Calculated properties

At the HSE06 hybrid DFT level, CdTe (cadmium telluride) [P4$_2$/mnm] shows a volume of 37.2 Å³ per atom. As measured, CdTe (F-43m) has a volume of 34.01 Å³/atom (diffraction). At the r2SCAN+SOC level, Sr4ZnIn [P4/mmm] (-1.2% uniaxial strain along [001]) shows a volume of 38.8 Å³ per atom. According to DFT (PBEsol), TaAuAl [I4mm] has a volume of 16.3 Å³ per atom. According to AM05, Zn$_2$GeSiN$_4$ [I$\bar{4}$2m] (-1% uniaxial strain along [001]) has a volume of 10.7 Å³ per atom. At the PET-OMat-S (machine-learned potential) level, Ni$_5$Ta [Cmmm] (-0.75% biaxial strain in the (001) plane) shows a volume of 11.7 Å³ per atom. According to DFT (PBEsol), Rh$_2$SrGe$_2$ [I4/mmm] has a volume of 18.6 Å³ per atom. According to DFT (PBEsol), ordered Co$_2$Si$_{0.5}$Ge$_{0.5}$ [Imma] has a volume of 11.4 Å³ per atom. According to MACE-MPA-0+D3(BJ) (machine-learned potential), YHBrI [P6$_3$mc] (at 2 GPa) has a volume of 22.6 Å³ per atom. At the PET-MAD-S 1.6+D3(BJ) (machine-learned potential) level, La$_4$Ge$_2$Br$_3$Cl [Cm] shows a volume of 32.0 Å³ per atom. At the r2SCAN+rVV10 level, Ca$_3$SrGe$_2$O$_8$ [Pm] shows a volume of 12.1 Å³ per atom. At the DFT-LDA level, alpha-germanium monosulfide (remark: doubtful: it relaxed to a cell whose proportions differ from the given one's by over 8%) shows a volume of 19.1 Å³ per atom. As measured, it has a volume of 20.54 Å³/atom (diffraction). According to r2SCAN meta-GGA, yavapaiite-type BaGeP$_2$O$_8$ [C2/m] has a volume of 13.0 Å³ per atom. When BaGeP2O8 (C2/m) is measured, the volume is 12.95 Å³/atom (293 K, diffraction). According to HISS, Zr$_3$SiSe [Cmcm] has a volume of 20.4 Å³ per atom. According to r2SCAN meta-GGA, Cu$_2$Mg$_2$Ba [Fmmm] has a volume of 23.6 Å³ per atom. At the DFT (PBEsol) level, Rb2PdH6 [Fm-3m] (-1.6% uniaxial strain along [110]) shows a volume of 16.7 Å³ per atom. According to PBEsol+U+D3(BJ)-ATM, zinc-blende ZnS (+2% uniaxial strain along [001]) has a volume of 19.1 Å³ per atom. When unstrained ZnS (F-43m) is measured, the volume is 19.78 Å³/atom (diffraction). According to PET-OMAD-S (machine-learned potential), CaTiO$_3$ (calcium titanate) [Imma] has a volume of 11.1 Å³ per atom. Experimentally, CaTiO3 (Pnma) has a volume of 11.18 Å³/atom (298 K, diffraction). At the r2SCAN meta-GGA level, Re$_3$Si$_4$ [I4/mmm] (at 16 GPa) shows a volume of 12.3 Å³ per atom. According to r2SCAN meta-GGA, SnBa$_4$P [P4/mmm] has a volume of 43.2 Å³ per atom. According to PBEsol+D3(BJ)-ATM, LiNa$_2$As$_9$ [C2/m] has a volume of 19.9 Å³ per atom. According to OFR2, CdHg4Zn3S8 [P3m1] has a volume of 23.1 Å³ per atom. According to HSE06 hybrid DFT, Nb5As2P3 [P-6m2] has a volume of 16.3 Å³ per atom. According to mBEEF, CuTiHf [I4mm] (+3% uniaxial strain along [100]) has a volume of 16.7 Å³ per atom. At the MS-PBEl level, Ti2PtAl3 [P3m1] shows a volume of 16.4 Å³ per atom.